Simulation summary

PdSe2 (space group Pa-3), (010) surface, 12.0 Å film by HSE06 hybrid DFT → calculated energy band gap 0.00 eV [measured: bulk PdSe2 (Pbca): band gap = 0.4 eV (powder, resistivity)]
Sr5Sn3 (space group Fmmm), neutral Sr vacancy (5-fold site), 32-atom cell, Sn-rich by r2SCAN+D3(BJ) → formation enthalpy 1.41 eV
Sr2Bi2O2S3 (space group C2/m) by BLYP → hole effective mass (harmonic mean over directions) 0.577 m0
zirconium titanium tin telluride Zr2TiSnTe8 (space group P2/m), isolated sheet, 1 ML by HSE06+D3(BJ) → WF 5.31 eV
Hf8Ga2C3N3 (space group P-3m1), neutral hafnium vacancy (next to 3 N), 48-atom simulation cell, with respect to the elemental phases by r2SCAN meta-GGA → formation enthalpy 2.83 eV
silver indium telluride AgInTe2 (space group I-42d), gadolinium-on-silver substitution, 1 out of 8 by r2SCAN+SOC (remark: doubtful) → total spin moment per cell 7.879 μB, largest atomic spin magnetic moment 6.911 μB, largest orbital moment magnitude on any atom 0.059 μB
Zn3STe2 (space group C222), neutral interstitial zinc, 24 atoms per supercell by GW (G0W0@r2SCAN) → calculated widest band gap in the vicinity of the Fermi level 0.909 eV, calculated highest occupied to lowest unoccupied eigenvalue gap 0.909 eV
barium hafnium oxide Ba4HfO6 (space group R-3c), tantalum-on-hafnium substitution, 1 out of 4 by r2SCAN meta-GGA → total spin moment per cell 0.967 μB, largest atomic spin magnetic moment 0.080 μB
Mg3BN3 (space group P4/mmm), (110) surface plane, 4.4 Å thick layer by BLYP → electron affinity 2.88 eV
YClBr2 (space group C2/m) by r2SCAN+D3(BJ) → average volume per atom 33.6 Å3/atom
ordered GaAs0.4Sb0.6 (space group I-4m2), (100) surface plane, 4.2 Å thick layer by HSE06 hybrid DFT → average nearest-neighbor distance 2.511 Å, film thickness (nucleus to nucleus) 3.514 Å, shortest interatomic distance 2.394 Å
intermetallic MgLa3Zn4 (space group R-3m), (10-10) surface plane, 7.3 Å thick layer by GGA-PBEsol → density of states within about 0.2 eV of the Fermi energy 0.980 states/eV per atom
Pb5S2SeTe2 (space group Imm2), (010) surface, 12.4 Å film by SevenNet-0 (machine-learned potential) → surface energy 0.09 J m-2
intermetallic Hf3Mn2Ag (space group P4/mmm), (110) surface plane, 4.4 Å thick layer by GGA-PBEsol → magnetic moment per atom 0.44 μB per atom
ordered Hf0.5Zr0.5Ga (space group I-4m2) by MACE-MPA-0 (machine-learned potential) → bulk modulus B0 105 GPa
CuPSe (space group Pnma), (001) surface plane, 5.4 Å thick layer by r2SCAN+SOC (remark: doubtful: it includes the strain energy of another functional's geometry) → surface energy 0.97 J m-2
delta-Al3Ni2, cobalt-on-nickel substitution, 1 out of 18 by HSE06 hybrid DFT → density of states within about 0.4 eV of the Fermi energy 0.220 states/eV per atom
intermetallic PdAu2Ag5 (space group Pbam) by DFT-LDA → density of states within about 0.4 eV of the Fermi energy 0.293 states/eV per atom
greenockite (CdS), calcium-on-cadmium substitution, 1 out of 18 by r2SCAN meta-GGA → lattice constant a 4.183 Å, unit cell dimension c 6.781 Å, mean dopant–neighbour distance over the 4 closest atoms 2.685 Å, volume change per atom 1.141 %
Al3B2P4As (space group Cm), (010) surface, 7.1 Å film by HISS+SOC → valence band maximum below the vacuum level 6.17 eV
D022 TaAl3, indium-on-tantalum substitution, 1 out of 9 by GGA-PBEsol → energy of substitution 3.11 eV
Mg3Cd3S2Te4 (space group P1), chlorine-on-sulfur substitution (next to 2 Cd and 2 Mg), 1 out of 6 by r2SCAN+rVV10 (remark: doubtful: it includes the strain energy of another functional's geometry) → energy of substitution 0.87 eV
cobalt iridium silicide CoIrSi4 (space group P4/mmm), platinum-on-iridium substitution, 1 out of 4 by GGA-PBEsol → energy of substitution -0.08 eV
intermetallic NpPt (space group Cmcm), (010) surface plane, 20.6 Å thick layer by rMS-RPBEl (remark: doubtful: it includes the strain energy of another functional's geometry) → surface energy 1.03 J m-2